DFT results

r²SCAN predicts that rammelsbergite (nickel diarsenide) (space group Pnnm) has a unit-cell parameter a of 4.754 Å, a b lattice parameter of 5.770 Å, a unit-cell edge length c of 3.553 Å, a crystal density of 7.106 g/cm3, a nearest-neighbor distance averaged over all atoms of 2.346 Å and a distance from nickel to the closest atom in its first coordination shell of 2.346 Å. Measurements on NiAs2 (Pnnm) find a = 4.79 Å (oP6, on the paper's own axes) and a density of 7.1 g/cm³ (rammelsbergite, specific gravity).
rVV10 gives C₂N₄O₄S₃ (space group C2/c) a direction-averaged hole mass m_h (harmonic mean) of 3.845 m₀.
HSE06+D3(BJ) gives HfTaSe₄ (space group P3̄m1) (under biaxial strain of +0.5% in the (0001) plane) a calculated band gap of 0.0 eV.
PBEsol predicts that TiRhCoGe (space group R3m) ((0001) in-plane biaxial strain of +1.6%, no out-of-plane cell relaxation) has a net magnetization of 0.0 μB/atom.
PET-OMat-S (machine-learned potential) gives ordered BaGa₀.₅Al₀.₅ (space group R3m) a cell volume per atom of 41 Å3/atom.
HSE06+D3(BJ) predicts that VSn₃S₇Se (space group P3m1) (under biaxial strain of -3% in the (0001) plane) has a largest atomic spin magnetic moment of 1.147 μB.
HSE12 predicts that Mo₂As₂P (space group Cm) has a calculated band gap of 0.0 eV.
r2SCAN+D3(BJ) gives C₇H₄Cl₂O (space group P2₁) a unit-cell parameter a of 3.772 Å, a b lattice parameter of 14.88 Å, a unit-cell edge length c of 6.110 Å, a crystal density of 1.696 g/cm3, a nearest-neighbor distance averaged over all atoms of 1.253 Å and a conventional unit-cell parameter β of 92.10 deg. In the lab, it shows a = 3.809, b = 14.889, c = 6.201 Å (single crystal, 120 K, single-crystal X-ray diffraction, on the paper's own axes).
r²SCAN gives R-niobia (uniaxial ε_[001] = +2.4%, ε_⊥ = 0) a calculated band gap of 2.9 eV. As measured, unstrained Nb2O5 (phase not stated) has a band gap of 3.48 eV.
SevenNet-0 (machine-learned potential) predicts that Zr3VSb2As2 (space group P-6m2) has a Voigt–Reuss–Hill shear modulus of 21.52 GPa, a polycrystalline Young's modulus (Hill) of 59.82 GPa, an elastic stiffness c11 of 103.0 GPa, an elastic stiffness c12 of 80.35 GPa, an elastic stiffness c13 of 85.56 GPa and an elastic stiffness c33 of 109.6 GPa.
PBEsol predicts that FePb (space group P6/mmm) (120° spin configuration) has a DOS within ~0.2 eV of E_F of 1.258 states/eV per atom and a largest atomic spin magnetic moment of 1.941 μB.
r2SCAN+D3(BJ) gives KSbI4 (space group C2/m) (+1.5% biaxial strain in the (100) plane, other dimensions held) an elastic strain energy of 1.599 meV atom⁻¹ and a mean biaxial stress (tension positive) of 0.410 GPa.
WC predicts that ferberite (FeWO4) (space group P2/c) has a cell volume per atom of 11 Å3/atom. Experimentally, FeWO4 (P2/c) has a volume of 11.25 Å³/atom (diffraction).
PET-OMat-S (machine-learned potential) predicts that antifluorite dilithium sulfide (space group Fm3̄m) has a K_0 of 41 GPa. Experiment gives it a bulk modulus of 52 GPa.
vdW-DF3-opt1 gives WRu (space group Pmma) a DOS within ~0.2 eV of E_F of 1.046 states/eV per atom and a Fermi-surface average of v_F of 3.875 10⁵ m/s.
HSEsol predicts that C₆H₉NO₄S (space group P2₁/c) (pressure: 2 GPa) has a calculated smallest direct gap of 4.827 eV.